Calculated properties

Q: What does PBE+U give for CrSnO4 (space group P21/c, No. 14)?
A: The largest spin moment on one atom is 0.000 μB.

Task: estimate the GGA-PBEsol result for Ba4As3 (space group I-43d, No. 220) (remark: doubtful).
Answer: density of states within about 0.4 eV of the Fermi level 0.652 states/eV per atom

Q: What does MEAM (force field) give for FePt3 (space group P4/mmm, No. 123) (-1.6% uniaxial strain along [001])?
A: The energy relative to the unstrained cell is 1.484 meV/atom and the uniaxial stress, positive in tension is -2.027 GPa.

As measured, unstrained NiO (Fm-3m) has a volume of 9.12 Å³/atom (diffraction).
Task: estimate the PET-OMat-S (machine-learned potential) result for nickel(II) oxide (space group R-3m, No. 166) (-1.5% biaxial strain in the (0001) plane).
Answer: volume 9.3 Å³/atom

Task: estimate the PET-OMat-S (machine-learned potential) result for lithium aluminum disulfide (space group P3m1, No. 156) (-1.5% biaxial strain in the (0001) plane) (remark: without LO-TO splitting).
Answer: highest zone-center phonon 567 cm-1

Task: estimate the LDA+U result for VSnS4 (space group P3m1, No. 156) (-2.25% biaxial strain in the (0001) plane).
Answer: magnetic moment 0.17 μB/atom

When unstrained BaZr0.5Sn0.5O3 (alloy, Pm-3m) is measured, the band gap is 4.2 eV (UV-vis diffuse reflectance at room temperature).
Task: estimate the HSE06@PBE result for Ba2ZrSnO6 (space group P4/mmm, No. 123) (-2.4% biaxial strain in the (001) plane).
Answer: calculated band gap 4.29 eV

Task: estimate the LAK result for ordered ScTa0.5Nb0.5O4 (space group C2, No. 5) (remark: doubtful).
Answer: hole mass (harmonic mean over directions) 2.430 m_e

Q: What does r²SCAN give for TiWO5 (space group Pmn21, No. 31) (+2.25% shear strain between [010] and [100])?
A: The mean distance to the nearest neighbour is 1.808 Å, the shortest distance from Ti to its first shell of neighbours is 1.704 Å and the longest distance from Ti to its first shell of neighbours is 1.704 Å.

Q: What does GGA-PBE give for CaCdAsBr (space group Pmm2, No. 25)?
A: The volume is 36.5 Å³/atom.

Task: estimate the GGA-PBE result for ordered Sn0.5Si0.5CO4 (space group Immm, No. 71) (remark: doubtful).
Answer: density of states within about 0.4 eV of the Fermi level 0.298 states/eV per atom

Q: What does GGA-PBEsol give for ordered CsCl0.6Br0.4 (space group Cmmm, No. 65)?
A: The formation energy is -1.95 eV/atom.

Q: What does SevenNet-l3i5 (machine-learned potential) give for LiBiO3 (space group R-3c) (-3% biaxial strain in the (0001) plane)?
A: The volume is 12.2 Å³/atom.

Q: What does r²SCAN give for V4AlS8 (space group F-43m) (remark: doubtful: the average over energy may be far from the value at the Fermi level itself, and can even change the other way)?
A: The spin polarisation near the Fermi level is -41.29 %.

In experiments on BaTiO3 (Amm2), the refractive index is 2.395 (orthorhombic, at 589 nm, least principal value). In experiments on BaTiO3 (P4mm), the electronic permittivity is 5.76 (square of refractive index).
Task: estimate the GGA-PBE result for orthorhombic BTO.
Answer: mean electronic relative permittivity 5.559 and long-wavelength refractive index (mean over directions) 2.358

Q: What does GGA-PBEsol give for Sr3HfTi2O9 (space group Cmmm) (-2% biaxial strain in the (001) plane) (remark: doubtful: the result may have an error that comes from the set-up or the analysis)?
A: The electron effective mass is 0.61 m_e.

Q: What does PBE+U give for NaV6Cu2O12 (space group P-3)?
A: The magnetic moment is 0.43 μB/atom.

Q: What does WC give for RuNiAgAl2 (space group I4mm, No. 107)?
A: The density of states within about 0.2 eV of the Fermi level is 0.502 states/eV per atom.

Measurements on unstrained LaAlO3 (R-3c) find a band gap of 5.6 eV (single crystal, optical measurement).
Q: What does HSE06@PBE give for cubic LAO (+1% uniaxial strain along [001])?
A: The calculated band gap is 4.95 eV.

Task: estimate the PET-OMAD-S (machine-learned potential) result for NaGe2 (space group P-3m1).
Answer: elastic constant C44 10.48 GPa, Poisson's ratio (Hill average) 0.290, longitudinal speed of sound in a polycrystal 3.615 km/s, transverse speed of sound in a polycrystal 1.966 km/s and elastic Debye temperature 228.2 K

Experimentally, Se (P3221) has a volume of 27.26 Å³/atom (diffraction).
Task: estimate the LDA result for t-selenium (remark: doubtful: it relaxed to a cell whose proportions differ from the given one's by over 8%).
Answer: volume 22.9 Å³/atom

Q: What does GGA-PBE give for BiPb2TaO6 (space group Pmm2)?
A: The volume is 17.7 Å³/atom.

Task: estimate the RPBE+D3 result for Mg2PCl (space group P3m1, No. 156).
Answer: calculated smallest direct gap 1.866 eV

Task: estimate the rigid-ion Morse (force field) result for MgZnGeO4 (space group I212121, No. 24) (+2.4% uniaxial strain along [010]).
Answer: energy relative to the unstrained cell 1.001 meV/atom and uniaxial stress, positive in tension 1.132 GPa